Calculated properties

crystal  symmetry  method  calculated energy band gap [eV]  experiment
scandium indium telluride ScInTe2  No. 166  HSE  0.0  -
beta-NaFeO2-type magnesium tin nitride  -  HSE  2.3  MgSnN2 (alloy, Fm-3m): band gap 2.3 eV
sodium nickel phosphide Na2NiP2  No. 63  r²SCAN+rVV10  0.2  -
LiAsP2O7  No. 2  DD-r²SCANH with spin-orbit coupling  7.8  -
zirconium titanium germanide ZrTiGe  No. 129  r²SCAN  0.0  -
NaAlSeS  No. 15  DD-r²SCANH with spin-orbit coupling  4.7  -
PbHg2Br3Cl3  No. 146  HSE  3.2  -
KCuAu2S2  P21/m  HSE  1.9  -
rubidium tin trichloride (RbSnCl3)  No. 33  r²SCAN+rVV10  2.4  -
calcium gold arsenide CaAuAs  No. 194  r²SCAN+rVV10  0.0  -
SnSeS  No. 11  DD-r²SCANH with spin-orbit coupling  1.8  SnSeS (alloy, P-3m1): band gap 1.59 eV (nanostructure, diffuse reflectance)
tantalum oxide Ta3O7  No. 119  r²SCAN+rVV10  0.0  -
4H-tin disulfide  No. 186  HSE  2.1  band gap 2.22 eV (4-layer polytype, optical absorption)
silver aluminum telluride (AgAlTe2)  No. 115  HSE  1.5  AgAlTe2 (I-42d): band gap 2.27 eV
calcium titanate (CaTiO3)  No. 127  HSE  3.5  CaTiO3 (Pnma): band gap 3.5 eV (powder)
Pd2SeI2  I-4m2  HSE  0.6  -
Mg2Zn3SeS4  No. 119  HSE  3.5  -
Ba3Ga2Se6  C2/c  HSE  2.9  -
Li2PdH2  I4/mmm  HSE  0.0  -
Na3Nb3O6(BO3)2  No. 189  r²SCAN  2.4  -
strontium lanthanum niobium oxide SrLaNb2O6  No. 225  r²SCAN  0.0  -
magnesium beryllium arsenide MgBe2As2  No. 164  HSE  1.0  -
WS2  R-3m  HSE  1.8  WS2 (phase not stated): band gap 1.35 eV (indirect, n-type)
NbPdSn  F-43m  GGA-PBEsol  0.0  -
K2TeS2  Cmc21  HSE  1.8  -
gallium aluminum hydride GaAlH6  No. 148  r²SCAN  0.8  -
sodium thorium fluoride Na2ThF6  No. 71  r²SCAN  7.2  -
silica (SiO2)  No. 191  HSE  7.2  SiO2 (quartz, P3121): band gap 9.0 eV (approximate)
KTaSeF4  Cc  r²SCAN+rVV10  2.4  -
AcBr2F  No. 194  DD-r²SCANH with spin-orbit coupling  6.6  -
Rb2K5ZnSn intermetallic  No. 187  r²SCAN  0.0  -
SrCaSi2P4  I-4  DD-r²SCANH with spin-orbit coupling  2.2  -